First-principles data

NbCsB2O6 [#31], using the r²SCAN-relaxed structure; r2SCAN0; calculated least direct gap: 6.20 eV
bixbyite lanthana; PBE+D3; calculated band gap: 3.53 eV; vs observed: La2O3 (C-form, Ia-3): optical gap = 5.6 eV (film, onset of strong absorption, UV absorption edge)
C15 Ir2Nd; MACE-MPA-0 (a learned potential that was trained on PBE), at its own relaxed structure and not DFT's; volume: 19.0 Å³ per atom; vs observed: volume = 18.33 Å³/atom (diffraction)
ilmenite nickel(II) titanate; r²SCAN; cohesive energy: 6.05 eV per atom
chalcopyrite FeAgSe2; B3LYP; spin moment of Fe: 3.64 μB
cubic lanthanum dihydride; vdW-DF3-opt2; magnetic moment: 0.00 μB per atom
ScF3 [Pm-3m]; r2SCAN0; formation energy: -4.41 eV per atom; vs observed: formation enthalpy = -389.4 kcal/mol (298 K)
RbSb [#19]; r2SCANh; formation energy: -0.59 eV per atom; vs observed: formation enthalpy = -100 kJ/mol (298.15 K, National Bureau of Standards selected value)
L12 IrMn3 [#221]; r2SCAN+rVV10; magnetic moment: 0.92 μB per atom
ZrSi2 [Cmcm]; MACE-MPA-0 (a learned potential that was trained on PBE), at its own relaxed structure and not DFT's; volume: 16.7 Å³ per atom; vs observed: volume = 16.71 Å³/atom (diffraction)
pyrite-type NiS2 [Pa-3]; BLYP; formation energy: -0.17 eV per atom; vs observed: formation enthalpy = -140 kJ/mol (298 K)
boron carbide [#8]; PBEsol; isotropic shear modulus: 197 GPa; isotropic Young's modulus: 466 GPa; isotropic Poisson's ratio: 0.183; vs observed: B4C (R-3m): shear modulus = 200 GPa, Young's modulus = 440 GPa, Poisson's ratio = 0.187 (ceramic, 298 K, hot-pressed, 97% purity, about 99% dense, unstressed, ultrasonic pulse-echo)
Ag2RbSbS4 [#154]; vdW-DF3-opt2; calculated band gap: 0.48 eV
B2 MgLa [#221]; r²SCAN; lattice constant a: 3.980 Å; vs observed: a = 3.965 Å (CsCl type, 298 K)
Co2SiO4 [Pnma]; HSE06; Debye temperature: 560 K; vs observed: Debye temperature = 551 K (300 K, from elastic constants, derived from measured elastic moduli at T)
CuBaB2O5 [#5]; PBE0; calculated least direct gap: 5.05 eV
β-potassium hexafluoroaluminate; LAK; lattice constant a: 13.174 Å; lattice constant c: 8.524 Å
tetragonal bismuth chloride oxide, geometry optimized at the r²SCAN+rVV10 level; evGW0; calculated least direct gap: 4.49 eV; vs observed: smallest direct gap = 3.5 eV (298 K, optical absorption)
silver(I) tungstate [#34]; B3LYP; calculated band gap: 3.58 eV; vs observed: optical gap = 3.22 eV (at an unstated temperature, on a commercial sample)
HoPt3 [Pm-3m]; LAK; formation energy: -1.06 eV per atom
Ag8SnSe6 [Pmn21], on the r2SCAN structure; PBE0 (remark: it relaxed far from the starting structure); calculated band gap: 1.43 eV; vs observed: band gap = 0.82 eV
BiTl2P2S7 [#15]; BLYP (remark: it relaxed far from the starting structure); formation energy: -0.39 eV per atom
AlB2-type holmium diboride; PBEsol; formation energy: -0.66 eV per atom
divanadium carbide [#60]; revTPSS; formation energy: -0.55 eV per atom; vs observed: V2C (phase not stated): formation enthalpy = -147.28 kJ/mol (298 K)